Calculated properties

## LaCo2As2 (I4/mmm)
GGA-PBEsol results
enthalpy of formation: -0.81 eV atom⁻¹

## SnPdTi$_6$ (P3)
HSE results
enthalpy of formation: -0.35 eV atom⁻¹

## AgCo$_3$Fe (Cmcm)
GGA-PBEsol results
enthalpy of formation: 0.26 eV atom⁻¹

## CdPb$_3$S$_3$Se (R3m)
r²SCAN results
enthalpy of formation: -0.66 eV atom⁻¹

## AlCu$_7$ (Fm$\bar{3}$m)
r2SCAN+SOC results
enthalpy of formation: -0.09 eV atom⁻¹

## Ti2HgBr4 (C2/m)
rSCAN results
remark: doubtful: it includes the strain energy of another functional's geometry
enthalpy of formation: -1.20 eV atom⁻¹

## AlMo$_6$Si (P4/mmm)
MS0 results
enthalpy of formation: 0.11 eV atom⁻¹

## TlNiTe (C2/m)
OFR2 results
remark: doubtful: it includes the strain energy of another functional's geometry
enthalpy of formation: -0.13 eV atom⁻¹

## SbCl5 (P21/c)
optB88-vdW results
remark: doubtful: it includes the strain energy of another functional's geometry
enthalpy of formation: -0.84 eV atom⁻¹

## CdSiCl$_6$ (R$\bar{3}$)
HSE results
remark: doubtful: it includes the strain energy of another functional's geometry
enthalpy of formation: -1.01 eV atom⁻¹

## PtTi$_8$ (I4/mmm)
SCAN+rVV10 results
remark: doubtful: it includes the strain energy of another functional's geometry
enthalpy of formation: -0.25 eV atom⁻¹

## Ga$_2$Nb$_4$BC (P312)
PET-OMAD-S (machine-learned potential) results
enthalpy of formation: -0.56 eV atom⁻¹

## SiC$_2$N$_4$ (Pn$\bar{3}$m)
WC results
enthalpy of formation: -0.18 eV atom⁻¹

## ZnCu$_2$Pt$_2$ (R$\bar{3}$m)
mBEEF results
remark: doubtful: it includes the strain energy of another functional's geometry
enthalpy of formation: -0.12 eV atom⁻¹

## C$_6$H$_{10}$Cl$_4$N$_4$Pd (P$\bar{1}$)
HSE06+D3(BJ) results
remark: doubtful: it includes the strain energy of another functional's geometry
enthalpy of formation: -0.27 eV atom⁻¹

## Mg2HgS2Te (I-4m2)
DFT-LDA results
remark: doubtful: it includes the strain energy of another functional's geometry
enthalpy of formation: -0.85 eV atom⁻¹

## Pt$_7$Ru$_2$ (P$\bar{3}$1m)
MACE-MPA-0 (machine-learned potential) results
enthalpy of formation: 0.00 eV atom⁻¹

## BiAgSr$_2$ (Fm$\bar{3}$m)
RPA@r2SCAN results
enthalpy of formation: -0.70 eV atom⁻¹

## SnNb$_4$C$_3$ (P6$_3$/mmc)
PET-OMAD-S (machine-learned potential) results
enthalpy of formation: -0.59 eV atom⁻¹

## ZnCd$_5$S$_4$TeSe (Pm)
r²SCAN results
enthalpy of formation: -0.74 eV atom⁻¹

## BaO6Br2 (C2/c)
TPSS results
remark: doubtful: it includes the strain energy of another functional's geometry
enthalpy of formation: -0.67 eV atom⁻¹
experiment: formation enthalpy -752.7 kJ/mol, or -0.8668 eV/atom (compiled standard thermochemical table)

## W$_7$Ta (C2/m)
HSE results
enthalpy of formation: -0.06 eV atom⁻¹

## AlZnAgPd (P$\bar{4}$3m)
GGA-PBEsol results
enthalpy of formation: -0.42 eV atom⁻¹

## CSi5 (R32)
r²SCAN results
enthalpy of formation: 0.25 eV atom⁻¹